Compound & Space group & Method & Remark & Result & expt. \\
\hline
Co2 Ga3 Ni1 & Cmmm, #65 & DFT (r2SCAN) & - & maximum magnetic moment on an individual atom 0.90 μB; net magnetization 0.27 T; absolute spin polarisation at the Fermi level 21 %; lowest energy among non-FM spin configurations, referenced to FM 25 meV per magnetic atom & - \\
Co3 Gd2 P4 & P4̄m2, #115 & DFT (r2SCAN) & the magnetic order is undecided & maximum magnetic moment on an individual atom 7.00 μB; net magnetization 1.26 T; absolute spin polarisation at the Fermi level 5 % & - \\
zircon-type NdCrO₄ & - & DFT (PBEsol) & 4f moments left out; the magnetic order is undecided & maximum magnetic moment on an individual atom 0.72 μB; net magnetization 0.14 T; absolute spin polarisation at the Fermi level 100 %; lowest energy among non-FM spin configurations, referenced to FM 1 meV per magnetic atom & ordered moment = 0.66 μB (for Cr, 2 K, powder neutron diffraction) \\
MgMnCu2As2 & P4mm & DFT (r2SCAN) & - & maximum magnetic moment on an individual atom 4.15 μB; net magnetization 0.00 T; absolute spin polarisation at the Fermi level 0.0 %; lowest energy among non-FM spin configurations, referenced to FM -63 meV per magnetic atom & - \\
N2 Ni1 Th1 & Cmcm, #63 & DFT (r2SCAN) & the magnetic order is undecided & maximum magnetic moment on an individual atom 0.09 μB; net magnetization 0.03 T; absolute spin polarisation at the Fermi level 65 %; lowest energy among non-FM spin configurations, referenced to FM 3 meV per magnetic atom & - \\
In1 Ni6 Sb1 & I4/mmm, #139 & DFT (r2SCAN) & - & maximum magnetic moment on an individual atom 0.41 μB; net magnetization 0.11 T; absolute spin polarisation at the Fermi level 48 %; lowest energy among non-FM spin configurations, referenced to FM 11 meV per magnetic atom & - \\
Se1 Si1 Ti1 & I4/mmm, #139 & r2SCAN+rVV10 & the magnetic order is undecided & maximum magnetic moment on an individual atom 0.15 μB; net magnetization 0.04 T; absolute spin polarisation at the Fermi level 55 %; lowest energy among non-FM spin configurations, referenced to FM 1 meV per magnetic atom & - \\
K2 Pb1 Pt1 & Cmcm, #63 & r2SCAN+rVV10 & - & maximum magnetic moment on an individual atom 0.07 μB; net magnetization 0.04 T; absolute spin polarisation at the Fermi level 16 % & - \\
Er5Pt3 & I4/mcm & DFT (r2SCAN) & 4f moments left out & maximum magnetic moment on an individual atom 0.12 μB; net magnetization 0.09 T; absolute spin polarisation at the Fermi level 11 %; lowest energy among non-FM spin configurations, referenced to FM 16 meV per magnetic atom & - \\
Ac2 As1 Rh1 Si1 & P4/nmm, #129 & DFT (r2SCAN) & - & maximum magnetic moment on an individual atom 0.11 μB; net magnetization 0.01 T; absolute spin polarisation at the Fermi level 13 % & - \\
CaMn4Al8H & I4/mmm & DFT (r2SCAN) & - & maximum magnetic moment on an individual atom 2.71 μB; net magnetization 0.00 T; absolute spin polarisation at the Fermi level 0.0 %; lowest energy among non-FM spin configurations, referenced to FM -23.6 meV per magnetic atom & - \\
VWSi4 & F222 & DFT (r2SCAN) & the magnetic order is undecided & maximum magnetic moment on an individual atom 0.62 μB; net magnetization 0.12 T; absolute spin polarisation at the Fermi level 18 %; lowest energy among non-FM spin configurations, referenced to FM 3 meV per magnetic atom & - \\